First-principles data

Calculations on La2PtCuN (space group P4/mmm) with HSE06 yield a lowest optical phonon at the zone centre (negative if imaginary) of 43.37 cm⁻¹. With LDA, we obtain for InScO2 (space group R-3m) a lowest optical phonon at the zone centre (negative if imaginary) of 95.44 cm⁻¹. Calculations on RuZr$_{2}$ (space group P$\bar{3}$m1) (using the Ta$_{2}$Ru cell parameters) with HSE12 yield a calculated band gap of 0.00 eV. With evGW@r2SCAN, we obtain for Sc2S3 (space group R-3c) a calculated band gap of 3.73 eV. In experiments on Sc2S3 (Fddd), the band gap is 2.78 eV. Calculations on chalcopyrite GaAgSe$_{2}$ (at 6 GPa) with MACE-MPA-0 (machine-learned potential) (remark: without LO-TO splitting) yield a highest zone-center phonon frequency of 263 cm⁻¹. In the lab, GaAgSe2 (I-42d) at ambient pressure shows a highest zone-centre phonon of 252.1 cm⁻¹ (polarised infrared spectroscopy). Calculations on AgCuIn2Te4 (space group I-4) (at 2 GPa) with PET-OMat-S+D3(BJ) (machine-learned potential) yield a lowest optical phonon at the zone centre (negative if imaginary) of 23.33 cm⁻¹. Calculations on Al$_{5}$NiLa$_{3}$ (space group P$\bar{6}$2m) with PBEsol+DMFT yield a largest lasting moment of a d shell in the paramagnet of 0.041 μB, a largest instantaneous moment of a d shell of 1.023 μB and a mass enhancement of the quasiparticles of 1.038. Calculations on Pt$_{3}$Nb (space group P6$_{3}$/mmc) with PBEsol yield a calculated band gap of 0.00 eV. With r2SCAN+SOC, we obtain for Ga$_{4}$BaSi$_{3}$ (space group P4/mmm) a volume of 20.4 Å³ per atom. Calculations on PdNiFe$_{2}$ (space group C2/m) with PBEsol yield a volume of 12.1 Å³ per atom. Calculations on rhombohedral BiFeO3 (space group R3c) (+2% biaxial strain in the (10-10) plane, other dimensions held) with HSE06 yield a calculated band gap of 3.59 eV. Calculations on ZnIn$_{2}$Ba$_{3}$ (space group P4/mmm) (using the Ba$_{3}$Mg$_{2}$Zn cell parameters) with r2SCAN yield a density of states within about 0.2 eV of the Fermi level of 0.841 states/eV per atom, a Drude plasma energy (mean over directions) of 3.841 eV, a Drude plasma energy (in the basal plane) of 3.934 eV, a Drude plasma energy (along c) of 3.647 eV, a resistivity times mean free path, ρλ (mean over directions) of 18.55 10⁻¹⁶ Ω m² and a resistivity times mean free path, ρλ (in the basal plane) of 17.45 10⁻¹⁶ Ω m².